DFT results

crystal  symmetry  case  experiment  method  remark  result
Pd2PtNi3Ge2Si  Pm  -  -  RPBE  -  formation energy per atom -0.4 eV atom⁻¹
Sn4Mg3CdO8  -  sheet  -  PBEsol  doubtful  electron affinity χ 3.5 eV
(110)-oriented InSn surface  P4/mmm  d_slab = 9.4 Å  -  r2SCAN  -  work function Φ 4.2 eV
(11-20)-oriented AlB2-type molybdenum diboride surface  -  d_slab = 13.6 Å  bulk MoB2 (hexagonal, P6/mmm): band gap = 0 eV (metallic, no gap)  r2SCAN+rVV10  -  calculated band gap 0.0 eV
HfSe2  -  P substituting for Se in a sheet, under -0.8% of biaxial strain in its plane, 7.14% P  -  PBE  -  work function Φ 5.8 eV
HgSiN2  R3m  -  -  PBE+D3  doubtful: the average over energy may be far from the value at the Fermi level itself, and can even change the other way  DOS within ~0.4 eV of EF 0.094 states/eV per atom
Li2AlGaO4  C2221  -  -  LDA  doubtful: it includes the strain energy of another functional's geometry  formation energy per atom -2.6 eV atom⁻¹
(100)-oriented CoAuSi2 surface  Pmn21  d_slab = 10.5 Å  -  PBEsol  doubtful: it includes the strain energy of another functional's geometry  surface energy per unit area 1.8 J/m2
NaPd3O4  Pm-3n  -  -  RPBE  doubtful  DOS within ~0.4 eV of EF 0.504 states/eV per atom
In4AsSb2P  Pm  neutral V_As defect, 32-atom host supercell  -  PBE  doubtful  total magnetic moment per cell 0.112 Bohr magnetons; maximum atom-resolved spin moment 0.009 Bohr magnetons
BiNbO4  P2/c  (010) surface, 17.2 Å film  bulk BiNbO4 (P-1): band gap = 3.36 eV (powder, diffuse reflectance)  PBE  -  calculated Eg^dir 2.414 eV
L10 AgAu  P4/mmm  -  -  PBE  -  ρ_calc 14.22 g/cm3; mean nearest-neighbour (NN) distance of silver for a coordination number of 12 2.931 Å; mean nearest-neighbour (NN) distance of gold for a coordination number of 12 2.931 Å